With r2SCAN+rVV10, we obtain for monoclinic MoO<sub>7</sub>Te<sub>2</sub> [P2<sub>1</sub>/c, #14] a volume of 14 Å³ per atom. Measurements on it find a volume of 14.51 Å³/atom (diffraction).
With r2SCAN+rVV10, we obtain for rhombohedral Ge<sub>3</sub>O<sub>24</sub>Se<sub>8</sub>Sn [R-3, #148] a volume of 13 Å³ per atom.
Calculations on Ag2CdSiS4 [I-42m] with DFT (r2SCAN) yield a volume of 22 Å³ per atom.
With DFT-PBEsol, we obtain for SrZr4N5 [R-3m] a volume of 13 Å³ per atom.
With r2SCAN+rVV10, we obtain for orthorhombic ordered GeTe<sub>0.25</sub>Se<sub>0.75</sub> [Pmn2<sub>1</sub>, #31] a volume of 24 Å³ per atom.
Calculations on PtSi [I4/mmm] with DFT (r2SCAN) yield a volume of 20 Å³ per atom. In experiments on PtSi (Pnma), the volume is 14.79 Å³/atom (diffraction).
With DFT (r2SCAN), we obtain for orthorhombic Mg<sub>3</sub>O<sub>12</sub>S<sub>2</sub>Se [Pnma, #62] a volume of 12 Å³ per atom.
Calculations on spinel MgSc<sub>2</sub>Se<sub>4</sub> with r2SCAN+rVV10 yield a volume of 25 Å³ per atom.
With r2SCAN+rVV10, we obtain for tetragonal BeCsGeLiP<sub>4</sub> [I-4, #82] a volume of 23 Å³ per atom.
With r2SCAN+rVV10, we obtain for tetragonal Ag<sub>4</sub>Mg<sub>2</sub>PbS<sub>8</sub>Sn [P-4, #81] a volume of 24 Å³ per atom.
Calculations on Sc4Sn3O12 [P-1] with DFT (r2SCAN) yield a volume of 12 Å³ per atom.
With HSE06+D3, we obtain for AlBi4In6S18Tl [Pm] a volume of 22 Å³ per atom.
Calculations on trigonal In<sub>2</sub>O<sub>6</sub>W [P321, #150] with DFT (r2SCAN) yield a volume of 12 Å³ per atom.
Calculations on monoclinic AlO<sub>6</sub>TaYb<sub>2</sub> [P2<sub>1</sub>/c, #14] with DFT (r2SCAN) yield a volume of 11 Å³ per atom.
Calculations on In7Ga8Al16IrO48 [P1] with hybrid DFT (HSE06) yield a volume of 12 Å³ per atom.
With hybrid DFT (HSE06), we obtain for BaTiO3 [P-1] a volume of 18 Å³ per atom. In experiments on BaTiO3 (R3m), the volume is 12.83 Å³/atom (diffraction).